At the r2SCAN level, cubic Rb2SeCl6 in Fm-3m shows a volume per atom of 28.2 Å^3/atom. When it is measured, the volume is 27.59 Å³/atom (diffraction).
According to HSEsol, hexagonal SrZnGa in P63/mmc (remark: doubtful: it relaxed to a cell whose proportions differ from the given one's by over 8%) has a volume per atom of 24.0 Å^3/atom.
According to PET-OMAD-S+D3(BJ) (machine-learned potential), trigonal Li2Nb2Se3S in P3m1 (-3% uniaxial deformation along [11-20]) has a lowest zone-center optical phonon frequency (negative if imaginary) of 55.24 cm⁻¹.
At the DD-RSH-CAM+SOC level, monoclinic AuPS2 in Cm shows a computed direct band gap of 1.148 eV.
At the PET-OMat-S (machine-learned potential) level, monoclinic GaAlBiSb in Cc (+1.5% shear, axes [001] and [010]) shows a strain energy of 0.529 meV per atom and a shear stress σs of 0.377 GPa.
At the PBEsol level, BaAsF in Cmcm (-1% biaxial strain in the (001) plane) shows a volume per atom of 22.8 Å^3/atom.
At the HSE06 level, tetragonal Sr2Cr3As2O2 in I-4m2 (biaxially strained by -3% in the (001) plane, cell otherwise fixed) shows an average DOS within approximately ±0.2 eV of the Fermi level of 0.269 states/eV per atom, a spin polarization near EF of 29.52 %, a maximum local spin moment of 3.574 μ_B, a strain energy of 24.21 meV per atom and a mean biaxial stress (tension positive) of -8.081 GPa. As measured, unstrained Sr2Cr3As2O2 (I4/mmm) has an ordered moment of 3.1 μB (for Cr, 4 K, neutron powder diffraction).
At the HSE06 level, ilmenite-type MgMnO3 (remark: not the ground state) shows a total magnetic moment per atom of 0.60 μ_B/atom.
According to HSE06, α′-Ag3In in Pm-3m (+3.38% shear, axes [001] and [110]) has a computed band-gap energy of 0.00 eV.
At the rev-vdW-DF2 level, trigonal Mg2In2Se5 in P-3m1 shows a hole effective mass (harmonic mean over directions) of 0.423 m₀, a polycrystalline shear modulus in the Voigt-Reuss-Hill approximation of 16.18 GPa, a modulus of elasticity (Hill average) of 42.08 GPa, a c11 of 70.88 GPa and a c12 of 31.13 GPa.
At the HSE06 level, tetragonal La4Pd3O8 in I4/mmm (-0.8% biaxial strain parallel to (001)) shows a computed band-gap energy of 0.00 eV.
At the r2SCAN level, orthorhombic SrIn2S2Se2 in Cccm shows a crystal density of 4.570 g cm⁻³, an average nearest-neighbour interatomic distance of 2.602 Å, a lattice parameter a of 6.689 Å, a lattice constant b of 10.77 Å, a lattice parameter c of 10.88 Å and a mean In-site bond distance (CN = 4) of 2.555 Å.
According to r²SCAN+D3(BJ), rhombohedral PtTe in R-3m (-2.4% uniaxial deformation along [1-100]) (remark: without LO-TO splitting) has a highest-frequency Γ mode without LO–TO splitting of 181 cm⁻¹. Measurements on PtTe (R-3m) find a highest zone-centre phonon of 185.1 cm⁻¹ (film, Raman).
According to HSE06, triclinic NaAlSnTeSe3 in P1 (at 6 gigapascals) has a computed band-gap energy of 2.54 eV.
According to SevenNet-0 (machine-learned potential), orthorhombic In2Ga2AsSb3 in Pmm2 (biaxially strained by +2% in the (100) plane, cell otherwise fixed) (remark: without LO-TO splitting) has a highest-frequency Γ mode without LO–TO splitting of 190 cm⁻¹.
According to HSE06, cubic MgZn3Te4 in P-43m has a computed band-gap energy of 2.26 eV. In the lab, MgZn3Te4 (alloy, F-43m) shows a band gap of 2.4 eV (UV-vis-NIR transmittance).
At the PBEsol level, Mn2OsSi in Pmmm (+1.2% biaxial strain in the (100) plane) (remark: doubtful; without LO-TO splitting) shows a highest-frequency Γ mode without LO–TO splitting of 361 cm⁻¹.
According to HISS+SOC, monoclinic Ag2Te2S in C2/m has an average DOS within approximately ±0.2 eV of the Fermi level of 0.382 states/eV per atom.
According to r2SCAN, monoclinic CsAuO2 in C2/m (remark: doubtful: two programs disagree under PBEsol) has a k at 193 nm of 0.936.
At the r2SCAN level, ReFe2Ni in P4/mmm (at 2.5 GPa) shows a volume per atom of 11.8 Å^3/atom.
At the rVV10 level, Pb2PtS6 in C2/m shows a lowest zone-center optical phonon frequency (negative if imaginary) of 45.30 cm⁻¹.
According to HSE06, tetragonal PdPt2Al3 in P4/mmm has a B0 of 188 GPa.
According to HSE06+BSE, tetragonal CsLiZnS2 in I-4m2 has a refractive index at λ = 589 nm from the Bethe–Salpeter equation of 2.315.
According to r²SCAN+D3(BJ)-ATM, MAX-phase Ti2GaN has an average DOS within approximately ±0.2 eV of the Fermi level of 0.399 states/eV per atom.
At the TM level, hexagonal MnPd5 in P-62m (+6.75% shear, axes [1-100] and [11-20]) (remark: not the ground state) shows an average DOS within approximately ±0.2 eV of the Fermi level of 1.144 states/eV per atom, a spin polarization near EF of 10.40 % and a maximum local spin moment of 3.928 μ_B.
At the HSE06 level, monoclinic CaYPt2Cd in C2 shows a computed band-gap energy of 0.00 eV.
According to MACE-MPA-0 (machine-learned potential), rhombohedral BaMgAu2 in R-3m has a B0 of 38 GPa.
According to r²SCAN+SOC, orthorhombic AgLiTe in Pnma has a formation energy per atom of -0.57 eV atom⁻¹.
At the DD-RSH-CAM level, tetragonal InGa2N3 in I-4m2 (+1.5% uniaxial deformation along [001]) (remark: doubtful: the k-mesh, or the interpolation on it, may be too coarse) shows a computed band-gap energy of 1.75 eV.
According to mBEEF, monoclinic Y3GeSe2 in C2/m has a volume per atom of 24.7 Å^3/atom.
At the MN15-L level, tetragonal Ga4NPSbAs in I-4 shows a hole effective mass (harmonic mean over directions) of 0.330 m₀.
At the PBEsol level, orthorhombic Al4ZrSiO10 in Amm2 shows a hole effective mass (harmonic mean over directions) of 1.285 m₀, a polycrystalline shear modulus in the Voigt-Reuss-Hill approximation of 90.81 GPa, a modulus of elasticity (Hill average) of 235.5 GPa, a highest Γ-point phonon frequency of the simulation cell of 908.4 cm⁻¹, an E_mix (ref. Al2SiO5 and Al2ZrO5, both Cmcm) of 21.15 meV per atom and a νH of 0.297.